According to PET-MAD-S 1.6 (machine-learned potential), LiSe (Immm) has a volume per atom of 20.2 A^3/atom.

According to HSE06, BeZn3S4 (I-42m) has a volume per atom of 18.4 A^3/atom.

Experimentally, ZrRh (Pnma) has a volume of 19.66 Å³/atom (diffraction). At the rMS-RPBEl level, ZrRh (Pnma) shows a volume per atom of 18.1 A^3/atom.

In the lab, PbMoO4 (I41/a) shows a volume of 14.90 Å³/atom (diffraction). At the B3LYP level, wulfenite (PbMoO4) (I41/a) shows a volume per atom of 15.7 A^3/atom.

According to HSE06, Sr3InO (Pm-3m) (+1% equibiaxial strain in (001)) has a volume per atom of 28.4 A^3/atom.

Measurements on HfSi2 (Cmcm) at ambient pressure find a volume of 16.23 Å³/atom (diffraction). At the vdW-DF3-opt1 level, C49 HfSi2 (at 4 GPa) shows a volume per atom of 15.7 A^3/atom.

According to r2SCAN, TiNiCuAl (F-43m) (+0.5% biaxial strain in the (001) plane) has a volume per atom of 12.9 A^3/atom.

At the r2SCAN level, NaAsTi2O6 (C2/m) shows a volume per atom of 13.3 A^3/atom.

According to PBEsol, RbLiTlSb (R3m) has a volume per atom of 33.0 A^3/atom.

According to PET-OMAD-S (machine-learned potential), ordered Ga0.75Al0.25Sb (P-43m) (at 4 GPa) has a volume per atom of 26.8 A^3/atom.

At the optB86b-vdW level, Nb2Ru (P4/mmm) shows a volume per atom of 16.4 A^3/atom.

According to vdW-DF3-opt1, VRu2 (Immm) has a volume per atom of 13.4 A^3/atom.

At the r2SCAN level, Ga2NP (P-4m2) shows a volume per atom of 15.3 A^3/atom.

At the PBEsol level, MgCdSeTe (I212121) shows a volume per atom of 30.3 A^3/atom.

When unstrained RhIn (Pm-3m) is measured, the volume is 16.32 Å³/atom (diffraction). At the LDA level, B2 RhIn (+0.8% equibiaxial strain in (110)) shows a volume per atom of 16.0 A^3/atom.

Experiment gives LaPtSn (Pnma) a volume of 23.63 Å³/atom (diffraction). At the PET-MAD-S 1.6 (machine-learned potential) level, LaPtSn (P-6m2) shows a volume per atom of 25.4 A^3/atom.

Measurements on Cd2SnO4 (Pbam) find a volume of 12.51 Å³/atom (diffraction). According to r2SCAN+rVV10, orthorhombic Cd2SnO4 has a volume per atom of 12.5 A^3/atom.

According to LDA, CdAs2 (I4122) (uniaxial strain ε = +1.6% along [001]) has a volume per atom of 24.0 A^3/atom.

According to r2SCAN, Ta3Te (Pm-3n) has a volume per atom of 18.3 A^3/atom.

At the BLYP+D3 level, In4GaP3Sb2 (R3m) (+0.8% biaxial strain in the (11-20) plane) shows a volume per atom of 30.2 A^3/atom.

According to LDA, In4GeSb2Se (I-42m) has a volume per atom of 30.6 A^3/atom.

At the WC level, ordered Mg0.5Zn0.5O (Cmmm) (+1% equibiaxial strain in (001)) shows a volume per atom of 12.6 A^3/atom.

At the HSE06 level, PtAu2 (C2/m) shows a volume per atom of 16.7 A^3/atom.

When unstrained MoPt2 (Immm) is measured, the volume is 15.06 Å³/atom (diffraction). According to PET-OMat-S (machine-learned potential), MoPt2 (Immm) (uniaxial strain ε = -1% along [100]) has a volume per atom of 15.3 A^3/atom.

At the r2SCAN level, TaMoAs2 (Imm2) shows a volume per atom of 16.8 A^3/atom.

Measurements on LaVO4 (P21/c) find a volume of 13.90 Å³/atom (293 K, diffraction). According to LDA, t-LaVO4 has a volume per atom of 14.5 A^3/atom.

According to r2SCAN+D3(BJ), PtAg (Fddd) has a volume per atom of 15.9 A^3/atom.

As measured, AlAsO4 (P3121) has a volume of 13.66 Å³/atom (diffraction). At the PBEsol level, AlAsO4 (I41/amd) shows a volume per atom of 9.9 A^3/atom.

At the LDA level, ScZrRuPt (F-43m) (+2% biaxial strain in the (001) plane) shows a volume per atom of 16.8 A^3/atom.

According to optB88-vdW, AuMg4 (I4/mmm) has a volume per atom of 20.7 A^3/atom.

According to PET-OMat-S (machine-learned potential), In3GaAlAs5 (Cm) (at 4 GPa) has a volume per atom of 25.4 A^3/atom.

At the PET-MAD-S 1.6 (machine-learned potential) level, CsRbBr2F2 (I4mm) (at 3 GPa) shows a volume per atom of 26.0 A^3/atom.